{"formula": "hexagonal CsYS2", "sg": "No. 194", "xc": "HSE06", "volume [Å³/atom]": 29.0}
{"formula": "Ti", "sg": "P6/mmm", "expt.": "Ti (P63/mmc): volume = 17.66 Å³/atom (diffraction)", "xc": "vdW-DF-cx", "volume [Å³/atom]": 16.6}
{"formula": "C40 CrSi2", "sg": "No. 180", "case": "-1.5% biaxial strain parallel to (0001)", "expt.": "unstrained CrSi2 (P6422): volume = 12.02 Å³/atom (diffraction)", "xc": "r2SCAN", "volume [Å³/atom]": 11.3}
{"formula": "RbCaAs", "sg": "P4/nmm", "xc": "PBEsol+D3", "volume [Å³/atom]": 33.6}